Calculated properties

Experiment gives BiBr3 (C2/m) a volume of 36.37 Å³/atom (diffraction). When trigonal BiBr3 (space group P-31m, trigonal) is calculated with PBE+D3(BJ), the volume is 35.4 Å³ per atom.
When tetragonal Ba3HfO5 (space group I4/mcm, tetragonal) is calculated with PBE+U, the volume is 19.2 Å³ per atom.
We ran PBE on tetragonal Mo5As4 (space group I4/m, tetragonal) and found that its volume is 17.1 Å³ per atom.
When rhombohedral SrCa2Ga3Ge3H3 (space group R3, rhombohedral) is calculated with PBEsol, the volume is 17.5 Å³ per atom.
When ScHgGaO4 (space group R3m) is calculated with PBEsol, the volume is 12.5 Å³ per atom.
We ran MACE-MPA-0 (machine-learned potential) on monoclinic HfZrNb2O8 (space group Pm, monoclinic) and found that its volume is 11.4 Å³ per atom.
Experiment gives HgS (F-43m) a volume of 25.05 Å³/atom (diffraction). We ran PBEsol on wurtzite HgS (space group P6_3mc, hexagonal) and found that its volume is 25.5 Å³ per atom.
When trigonal Cd3MgZn2O6 (space group P31m, trigonal) is calculated with MACE-MPA-0 (machine-learned potential), the volume is 14.6 Å³ per atom.
We ran PET-OMat-S (machine-learned potential) on monoclinic AlInN2 (space group Cm, monoclinic) and found that its volume is 13.1 Å³ per atom.
When tetragonal HfZrN2 (space group P4/mmm, tetragonal) is calculated with r2SCAN, the volume is 11.8 Å³ per atom.
Measurements on Si (Fd-3m) find a volume of 20.02 Å³/atom (298 K, diffraction). When hexagonal diamond Si is calculated with PW91, the volume is 20.9 Å³ per atom.
We ran r2SCAN on cubic InAl3As4 (space group P-43m, cubic) and found that its volume is 24.1 Å³ per atom.
We ran r2SCAN on tetragonal RuCuAl4 (space group I422, tetragonal) and found that its volume is 15.2 Å³ per atom.
We ran SevenNet-0 (machine-learned potential) on LiCuO2 (space group C2/m) and found that its volume is 9.8 Å³ per atom.
We ran PBE on rhombohedral InGaSc2O6 (space group R3, rhombohedral) and found that its volume is 11.8 Å³ per atom.
When zinc-blende SiGe (space group F-43m, cubic) is calculated with r2SCAN, the volume is 21.3 Å³ per atom.
We ran PET-OMat-S (machine-learned potential) on TaPbS2 (space group P-6m2) and found that its volume is 22.3 Å³ per atom.
We ran rVV10 on orthorhombic Ge2NBr (space group Pmn2_1, orthorhombic) and found that its volume is 20.2 Å³ per atom.
We ran Stillinger-Weber (force field) on Cd5HgSeTe5 (space group P1) and found that its volume is 32.8 Å³ per atom.
When tetragonal AlGaAs2 (space group P4/mmm, tetragonal) is calculated with PBEsol, the volume is 18.4 Å³ per atom.
When monoclinic InAl3AsP3 (space group Cm, monoclinic) is calculated with PET-OMAD-S (machine-learned potential), the volume is 22.1 Å³ per atom.
When hexagonal Hf2NbMo3N6 (space group P-62m, hexagonal) is calculated with PBEsol, the volume is 10.6 Å³ per atom.
When Tl2BiAsCl8 (space group Immm) is calculated with AM05, the volume is 33.4 Å³ per atom.
We ran PBE+D3(BJ) on trigonal Al2SeS (space group P-3m1, trigonal) and found that its volume is 23.0 Å³ per atom.